Simulation summary

Compound & Space group & Theory & Average volume per atom [A^3/atom] & measured \\
\hline
LuLa$_3$O$_6$ & P3m1 & DFT (PBE) & 16 & - \\
Ta$_3$CN$_2$ & R32 & r2SCAN meta-GGA & 11 & - \\
TaNbB2 & Amm2 & PET-OMAD-S (machine-learned potential) & 11 & - \\
GeC & R-3m & DFT (PBE) & 13 & - \\
MnCoSr$_2$O$_5$ & P4/mmm & PET-OMat-S (machine-learned potential) & 13 & - \\
SnInO$_3$Br & Pmmm & SevenNet-0 (machine-learned potential) & 17 & - \\
Ga$_3$AlN$_4$ & Pm$\bar{3}$m & CHGNet 0.3.0+D3(BJ) (machine-learned potential) & 9 & - \\
Pb$_2$Si$_3$Ge$_5$ & C2 & DFT (PBEsol) & 25 & - \\
zinc-blende GaP & F-43m & DFT (PBE) & 21 & volume 20.24 Å³/atom (diffraction) \\
TiHfPb$_2$O$_6$ & P4mm & SevenNet-l3i5 (machine-learned potential) & 14 & - \\
MgZnO2 & Cmmm & DFT (PBEsol) & 12 & - \\
L12 Au$_3$Ni & - & DFT (PBEsol) & 15 & - \\
Al$_2$La$_2$I & P6$_3$/mmc & DFT (PBEsol) & 28 & volume 29.14 Å³/atom (diffraction) \\
Co$_2$TiHfSb$_2$ & R3m & DFT (PBEsol) & 17 & - \\
molybdenum monocarbide & P6$_3$/mmc & PET-OMat-S (machine-learned potential) & 10 & - \\
Sc$_3$B$_5$As$_4$P$_4$ & Pm & DFT (PBEsol) & 16 & - \\